Simulation summary

formula & space group & case & method & remark & result & measured \\
\hline
Pd4Se & P-421c & +0.5% biaxial strain parallel to (001) & PBEsol & - & electronic DOS in a window of about ±0.2 eV centered on the Fermi energy 0.466 states/eV per atom; E_strained − E_unstrained 0.295 meV per atom; half-trace of the in-plane stress tensor (compression negative) 0.751 GPa & - \\
Ti3SiO8 & C2/m & - & PBEsol & - & m_h* (harmonic average over directions) 2.168 m_0 & - \\
InLiO & P4/mmm & -2.25% biaxial strain parallel to (001) & LDA & - & electronic DOS in a window of about ±0.2 eV centered on the Fermi energy 0.134 states/eV per atom; E_strained − E_unstrained 7.565 meV per atom; half-trace of the in-plane stress tensor (compression negative) -4.637 GPa & - \\
L21 MnFe2Si & - & +2.4% uniaxial deformation along [111] & PBEsol & - & lattice parameter a 5.546 angstrom; D_calc 7.585 g/cc; mean NN distance 2.384 angstrom; minimum first-shell distance around Mn 2.389 angstrom; longest center-to-vertex distance in the Mn coordination polyhedron 2.439 angstrom; mean ε_trans -0.514 % & unstrained MnFe2Si (L2_1 full Heusler, Fm-3m): a = 5.663 Å (300 K, powder XRD) \\
LaAlO3 (LAO) & I4/mcm & - & r²SCAN & doubtful: it includes the strain energy of another functional's geometry & ΔH_f -3.68 eV per atom & La2Al2O6 (R-3c): formation enthalpy -3588 kJ/mol (298 K) \\
Ag2PbO2 & C2/c & -4.5% biaxial strain in the (001) plane & r²SCAN & - & longest center-to-vertex distance in the Ag coordination polyhedron 2.100 angstrom; strain perpendicular to the (001) plane 4.928 % & - \\
Ru3Pt & Imm2 & +0.75% biaxial strain parallel to (001) & r²SCAN & - & longest center-to-vertex distance in the Ru coordination polyhedron 2.749 angstrom; strain perpendicular to the (001) plane -0.536 % & - \\
Ba4Bi2PN & Amm2 & - & r²SCAN+SOC & doubtful & electronic DOS in a window of about ±0.2 eV centered on the Fermi energy 0.447 states/eV per atom & - \\
Hf3Ge3N8 & R3 & - & PBE & doubtful & average electronic part of the relative permittivity 6.766; mean long-wavelength refractive index 2.601 & - \\
MgCdZnO3 & P3m1 & - & r²SCAN & - & G_Hill 33.20 GPa; Hill Young's modulus E_H 91.27 GPa; single-crystal elastic constant C11 173.5 GPa; single-crystal elastic constant C12 89.99 GPa; single-crystal elastic constant C13 85.36 GPa & - \\
high-temperature clinoenstatite (magnesium metasilicate) & - & +1% uniaxial deformation along [001] & PBEsol0 & - & computed band-gap energy 6.87 eV & unstrained MgSiO3 (enstatite, Pbca): band gap 8.8 eV (300 K, normal-incidence specular reflectance) \\
α-cristobalite SiO2 & P41212 & +2% uniaxial strain along [110] & HSE06@PBE & - & computed band-gap energy 7.35 eV & unstrained SiO2 (amorphous, fused silica): band gap 8.9 eV \\
BiInGa2O6 & R-3 & 100% unlike-species pairs, R-3 ordering & LDA & doubtful: it includes the strain energy of another functional's geometry & ΔH_f -1.82 eV per atom & - \\
Rb3CsCl3I & Pm-3m & -2% uniaxial deformation along [110] & LDA & - & computed band-gap energy 4.37 eV & - \\
CdSnSeTe & R3m & - & PBEsol & - & electronic DOS in a window of about ±0.2 eV centered on the Fermi energy 0.186 states/eV per atom; Fermi velocity averaged over the Fermi surface 5.265 10⁵ m/s & - \\
CoCu3 & R-3m & -3% biaxial strain parallel to (11-20) & PBEsol & - & mean atomic volume 10.7 Å^3/atom & - \\